Calculated properties

formula, space group, system, lab value, method, remark, result
barium potassium sulfide (BaK₂S₂), P3̄m1, -, -, r2SCAN+rVV10, -, conduction-band effective mass 0.36 m₀
InY2AlN4, P3m1, "+1% biaxial strain in the (0001) plane, other dimensions held", -, HSE06@PBE, "doubtful: differences from other cells or methods may come from unequal k-meshes, smearings or other settings", calculated E_gap 2.0 eV
SrCaFe2O6, P4/mmm, -, -, DFT-PBE, -, maximum atom-resolved spin moment 2.870 μB
SnSi₃O₈, P2/m, +1.5% axial strain in the [001] direction, -, DFT-PBEsol, -, d_max from Sn to its first coordination shell 2.092 Å; mean lateral strain ε_lat -0.497 %
sodium titanium chromium oxide (Na₂TiCrO₆), P4/mmm, -, -, PET-MAD-S 1.6 (machine-learned potential), -, wavenumber of the lowest-lying optical phonon at the Brillouin zone centre (negative if imaginary) -460.4 1/cm
calcium vanadium oxide (CaV₂O₆), Fm3̄m, lattice parameters set to CaTa₂O₆ values, "CaV2O6 (C2/m): bulk modulus = 49.1 GPa (powder, high-pressure synchrotron X-ray diffraction)", DFT-PBE, -, bulk modulus K 79 GPa
WZrS₂Te₂, P6̄m2, lattice parameters set to WMoS₂Te₂ values, -, PBE+D3(BJ), -, DOS within ~0.2 eV of E_F 0.582 states/eV per atom
3R-WS₂, -, -, "WS2 (P63/mmc): highest zone-centre phonon = 438.3 cm⁻¹ (powder, 300 K, infrared reflectance)", optB88-vdW, without LO-TO splitting, ω_max(Γ) 424 1/cm
SnGeSi₄P₈, Pm, -, -, DFT-PBE, -, DOS within ~0.4 eV of E_F 0.193 states/eV per atom
zirconium ruthenium niobium nitride (Zr₂RuNb₂N₅), R3m, -, -, WC, -, heat of formation -1.4 eV per atom
IrMn, C2/m, "+1.5% biaxial strain in the (001) plane, other dimensions held", -, DFT-PBEsol, -, DOS within ~0.4 eV of E_F 0.893 states/eV per atom; maximum atom-resolved spin moment 2.801 μB; E_strained − E_unstrained 8.240 meV per atom; mean in-plane stress (negative in compression) 7.166 GPa
HfSSe, P3m1, -, -, PET-OMAD-S+D3(BJ) (machine-learned potential), -, mean atomic volume 21 Å^3/atom
tantalum niobium carbide (Ta₂Nb₃C₅), Immm, -, -, DFT-PBEsol, -, mean atomic volume 11 Å^3/atom
AgPO3, Fd-3m, -, -, DFT-PBE, doubtful: the gap is so narrow that the bands may be inverted, hole conductivity effective mass (directional harmonic mean) 1.589 m₀
Ge₅SSe₂Te₂, Cm, -1.5% isotropic strain within the (001) plane, -, DFT (LDA), -, mean atomic volume 22 Å^3/atom
magnesium zinc oxide (MgZn₃O₄), Amm2, -, -, DFT-PBE, -, a-axis lattice constant 3.295 Å; lattice constant b 7.928 Å; unit cell dimension c 7.903 Å; crystallographic density D_x 4.576 g cm⁻³; average nearest-neighbor distance 1.970 Å
zirconium platinum selenide (Zr₂Pt₃Se₁₀), P3̄m1, -, -, GFN1-xTB (tight binding), doubtful: it relaxed to a cell whose proportions differ from the given one's by over 8%, DOS within ~0.4 eV of E_F 0.528 states/eV per atom
intermetallic WCo₂Al, Fm3̄m, -, -, DFT-PBE, -, mean atomic volume 13 Å^3/atom
PtZnO2, P4/nmm, -, -, rev-vdW-DF2, -, a-axis lattice constant 4.001 Å; unit cell dimension c 6.185 Å; crystallographic density D_x 9.809 g cm⁻³; average nearest-neighbor distance 2.061 Å; minimum distance from O to its nearest neighbors 2.048 Å; d_max from O to its first coordination shell 2.099 Å
intermetallic RuPt, R3̄m, -, -, DFT (LDA), -, mean atomic volume 14 Å^3/atom
manganese telluride (MnTe), P6₃/mmc, -, "ordered moment = 4.62 μB (for Mn, at 2 K, by neutron diffraction, on a single crystal); MnTe (F-43m): Young's modulus = 34 GPa (film, nanoindentation on the); MnTe (hexagonal, P63/mmc): longitudinal speed of sound = 3.32 km/s (306 K, in 40 kOe magnetic field)", DFT-r2SCAN, -, arithmetic mean of the Voigt and Reuss shear moduli 24.95 GPa; E_VRH 64.66 GPa; maximum atom-resolved spin moment 4.298 μB; Poisson's ratio from the Hill-averaged bulk and shear moduli 0.295; v_L (polycrystal) 3.726 km/s
B₂NP, P3m1, -1% isotropic strain within the (112̄0) plane, -, DFT (LDA), without LO-TO splitting, ω_max(Γ) 1007 1/cm
PdV₂S₄Se₂, -, "two-dimensional (2D) nanosheet, lattice parameters set to PdTa₂S₄Se₂ values", -, DFT-PBE, -, DOS within ~0.2 eV of E_F 0.239 states/eV per atom
barium zirconium oxide (BaZr₃O₆), P4/mmm, -, -, DFT-PBEsol, -, heat of formation -2.8 eV per atom